With DFT (PBE), we obtain for TiMoRu2 (space group P4/mmm) a mean density of states in a window of roughly ±0.2 eV centred on E_F of 0.745 states/eV per atom and a mean Fermi velocity ⟨v_F⟩ of 4.396 10⁵ m/s.
With DFT (PBE), we obtain for rhombohedral NbTaLi₂S₆ (space group R3) a hole effective mass (harmonic mean over directions) of 0.782 m_0.
Experimentally, unstrained GaInO3 (P63/mmc) has a volume of 11.42 Å³/atom (diffraction). With PET-MAD-S 1.6+D3(BJ) (machine-learned potential), we obtain for rhombohedral GaInO₃ (space group R3c) (-1.5% equibiaxial strain in (112̄0)) a cell volume per atom of 10.7 Å³/atom.
Experiment gives WO3 (P4/nmm) a volume of 13.83 Å³/atom (diffraction). With MACE-MPA-0 (machine-learned potential), we obtain for WO3 (space group P4/nmm) a cell volume per atom of 14.5 Å³/atom.
With DFT (PBE), we obtain for monoclinic NbTaTiN₃ (space group C2/m) a cell volume per atom of 10.4 Å³/atom.
With DFT (PBEsol), we obtain for trigonal AlGa₂Sb₃ (space group P3m1) a K_0 of 53 GPa.
With PBE+D3(BJ), we obtain for monoclinic ReMoTe₄ (space group Cm) an a of 14.25 Å, a b-axis lattice constant of 3.389 Å, a lattice parameter c of 6.184 Å, a mass per unit volume of 8.950 g/cm³, a ⟨d_NN⟩ of 2.691 Å and an angle between the a and c axes of the conventional cell of 100.0 degrees.
Calculations on orthorhombic Cr₃Mo (space group Cmmm) (+3% [010] uniaxial strain, lateral dimensions fixed) with DFT (PBE) yield a mean density of states in a window of roughly ±0.2 eV centred on E_F of 0.800 states/eV per atom and a mean Fermi velocity ⟨v_F⟩ of 4.566 10⁵ m/s.
Calculations on orthorhombic ZnCs₂S₂ (space group Ibam) (+3% equibiaxial strain in (001)) with HSE06@PBE yield a calculated minimum direct energy gap of 3.976 eV.
Calculations on trigonal In₄TeSe₂S (space group P3m1) with PBE+D3(BJ) yield a mass per unit volume of 5.349 g/cm³, a ⟨d_NN⟩ of 2.680 Å, an a of 4.070 Å, a lattice parameter c of 16.81 Å and an average In-site bond length (4 nearest neighbors) of 2.710 Å.
In the lab, CdS (F-43m) at ambient pressure shows a volume of 24.81 Å³/atom (diffraction). With DFT (PBEsol), we obtain for hawleyite (cadmium monosulfide) (at 2 gigapascals) a cell volume per atom of 24.1 Å³/atom.
Calculations on PbZnSe2 (space group P-6m2) with rev-vdW-DF2 yield a cell volume per atom of 31.2 Å³/atom.